DFT results

Crystal & Space group & experiment & Functional & Bulk modulus [GPa] \\
\hline
Hg3Ce & P6_3/mmc & - & MACE-MPA-0 (machine-learned potential) & 44 \\
Zn10AuPd3Mg2 & Cm & - & PET-MAD-S 1.6 (machine-learned potential) & 87 \\
CdNa2Br4 & Cmmm & - & PET-OMAD-S (machine-learned potential) & 14 \\
PbCs2SbH & P2_1/m & - & PET-MAD-S 1.6 (machine-learned potential) & 14 \\
TaNbW2 & F-43m & - & DFT-LDA & 269 \\
Mo2SiGe3 & Cm & - & MACE-MPA-0 (machine-learned potential) & 166 \\
NiFePd2Co6 & Amm2 & - & MACE-MPA-0 (machine-learned potential) & 174 \\
Sc3GeN & P4/mbm & - & GGA-PBEsol & 123 \\
Hf4SnS10 & C2/m & - & PET-OMAD-S+D3(BJ) (machine-learned potential) & 47 \\
AlAgY & P-6m2 & - & GGA-PBEsol & 82 \\
Mg2Ir3Zn6 & C2/m & - & GGA-PBEsol & 145 \\
Zn2HgMgTe4 & I-4 & - & GGA-PBEsol & 44 \\
Zr3Ti2N5 & Immm & - & PET-MAD-S 1.6 (machine-learned potential) & 225 \\
In2Ni2Rh4BC & I4/mmm & - & HSE06 hybrid DFT & 217 \\
zinc silicate & P-3m1 & - & GGA-PBEsol & 139 \\
strontium metasilicate & R-3m & SrSiO3 (Pm-3m): bulk modulus = 211 GPa (diamond-anvil cell P-V data) & rigid-ion Morse (force field) & 150 \\